Q: What does GGA-PBEsol give for the Te_Mo (q = 0) defect (site 1 of 2) in triclinic Mo2Te8VW (P1) (24-atom cell, from the pure elements) (remark: doubtful: it includes the strain energy of another functional's geometry)?
A: The formation energy is 3.2 eV.

Q: What does r2SCAN+rVV10 give for the As_W defect in delta-NW (1 in 18)?
A: The substitution energy is 2.2 eV.

Task: estimate the WC result for the (110) facet of tetragonal BaBiCu (I4_1md) (10.0 Å film).
Answer: electron affinity 2.8 eV

Q: What does TASK give for Y6RhTe2 (P31m)?
A: The density of states within about 0.4 eV of the Fermi level is 0.809 states/eV per atom.

Task: estimate the GGA-PBEsol result for the (001) surface of LaCoGe2 (Cmcm) (12.6 Å film).
Answer: surface energy 1.3 J/m2

Task: estimate the r2SCAN+rVV10 result for the (001) surface of V3Zn2N (P4132) (6.5 Å film).
Answer: work function 4.1 eV

Task: estimate the HSE result for Nb2AlC MAX phase (P63/mmc).
Answer: density of states within about 0.4 eV of the Fermi level 0.302 states/eV per atom

Task: estimate the r²SCAN result for the (110) facet of tetragonal Cu4Pd5W (P4/mmm) (7.9 Å film).
Answer: mean distance to the nearest neighbour 2.575 Å, distance between the film's outermost nuclei 6.061 Å and shortest distance between two atoms 2.547 Å

Task: estimate the GGA-PBEsol result for tetragonal FeNi4Pt4 (I4/mmm).
Answer: density of states within about 0.2 eV of the Fermi level 0.948 states/eV per atom, spin polarisation near the Fermi level -26.73 %, shear modulus (Hill average) 104.6 GPa, Young's modulus (Hill average) 275.0 GPa, elastic constant C11 407.3 GPa and elastic constant C12 137.6 GPa

Q: What does rev-vdW-DF2 give for the (100) facet of orthorhombic Hf3MnZr2 (Cmmm) (9.7 Å film)?
A: The density of states within about 0.2 eV of the Fermi level is 1.344 states/eV per atom.

Task: estimate the HSE result for the V_Au (q = 0) defect (next to 5 Sb and 1 Sn) in tetragonal Au3Sb2Sn (I4/mmm) (30-atom cell, from the pure elements) (remark: doubtful: it includes the strain energy of another functional's geometry).
Answer: formation energy 0.1 eV

Task: estimate the SevenNet-l3i5 (machine-learned potential) result for the O_i (q = 0) defect in trigonal BaBiO6Pt (P312) (27-atom cell, from the pure elements).
Answer: formation energy 0.8 eV

Task: estimate the HISS+SOC result for the (11-20) surface of Al5As3Sb2 (R3m) (4.1 Å film).
Answer: electron affinity 3.5 eV

Task: estimate the AM05 result for the Si_Nb defect in hexagonal Nb3Se4 (P6_3/m) (1 in 12).
Answer: density of states within about 0.4 eV of the Fermi level 0.449 states/eV per atom

Task: estimate the MACE-MPA-0 (machine-learned potential) result for Ba2CuPd5O8 (P-4m2).
Answer: bulk modulus 133 GPa

Task: estimate the MACE-MPA-0 (machine-learned potential) result for a Bi substitutional on Al in rhombohedral Al₆Ge₅ (R3̄c) (1 of 24 replaced).
Answer: substitution energy 0.8 eV

Task: estimate the HSE result for the V_Al (q = 0) defect (12-fold site) in trigonal Al6Ge2Pd (P31m) (27-atom cell).
Answer: density of states within about 0.4 eV of the Fermi level 0.220 states/eV per atom

Task: estimate the PBEsol+DMFT result for F substituting for O (site 3 of 3) in NaFeSe2O8 (C2/m) (1 in 24).
Answer: largest lasting moment of a d shell in the paramagnet 4.747 μB and largest instantaneous moment of a d shell 4.772 μB

Q: What does r²SCAN give for a neutral Ba-on-La antisite in BaLaTe2 (P4/mmm) (32-atom cell)?
A: The mean outward shift of the defect site's first shell of neighbours is 0.108 Å and the largest shift of a host atom is 0.121 Å.

Q: What does GGA-PBEsol give for WMoAl2N4 (P3m1)?
A: The lowest optical phonon at the zone centre (negative if imaginary) is 73.54 cm⁻¹.

Q: What does r2SCAN+SOC give for the (110) facet of tetragonal AlMgPt2 (P4/mmm) (6.1 Å film)?
A: The work function is 4.5 eV.

Task: estimate the GGA-PBEsol result for the V_Cu (q = 0) defect in tetragonal Cu2O4Sc (I4_1/a) (28-atom cell, from the pure elements) (remark: doubtful).
Answer: formation energy 2.1 eV

Q: What does r²SCAN give for the Sn_In defect (site 4 of 6) in orthorhombic As6GaIn6P (Imm2) (1 in 12)?
A: The lattice constant a is 4.263 Å, the lattice constant b is 4.268 Å, the lattice constant c is 42.41 Å, the mean distance from the doped site to its 4 nearest neighbours is 2.685 Å and the change in volume per atom is 1.195 %.

Task: estimate the DFT-LDA result for LiAgHgBr4 (I-4).
Answer: formation energy -0.9 eV/atom

Task: estimate the r²SCAN result for the In_Zn defect (site 6 of 7) in monoclinic CdTe8Zn7 (Cm) (1 in 21) (remark: doubtful).
Answer: substitution energy 1.3 eV

Q: What does BLYP give for the (111) facet of cubic I6PdRb2 (Fm-3m) (12.8 Å film)?
A: The ionization potential is 5.4 eV.

Task: estimate the HSE result for the V_Pt (q = 0) defect in tetragonal CaLa2Pt2 (P4/mbm) (30-atom cell, from the pure elements) (remark: doubtful: it includes the strain energy of another functional's geometry).
Answer: formation energy 2.6 eV

Experimentally, BiO3Y (defective fluorite-type cubic, Fm-3m) has a smallest direct gap of 3.6 eV (film, spectroscopic ellipsometry and optical transmission).
Task: estimate the HSE result for the (0001) facet of rhombohedral BiO3Y (R-3) (19.7 Å film).
Answer: calculated smallest direct gap 3.735 eV

Task: estimate the r2SCAN+rVV10 result for the V_O (q = 0) defect (next to 1 Hf, 1 Ti and 1 Zr) in monoclinic HfO8TiZr2 (C2/m) (36-atom cell, from the pure elements).
Answer: formation energy 6.8 eV

Task: estimate the GGA-PBEsol result for the (110) facet of tetragonal Ba2Se3 (I4_1md) (10.7 Å film).
Answer: surface energy 0.4 J/m2

Task: estimate the GGA-PBEsol result for the (100) facet of monoclinic As2CaO8V (C2/m) (4.0 Å film).
Answer: magnetic moment 0.1 μB/atom

Task: estimate the PET-OMAD-S (machine-learned potential) result for the (110) facet of tetragonal Hf2MgZr (P4mm) (6.6 Å film).
Answer: surface energy 1.5 J/m2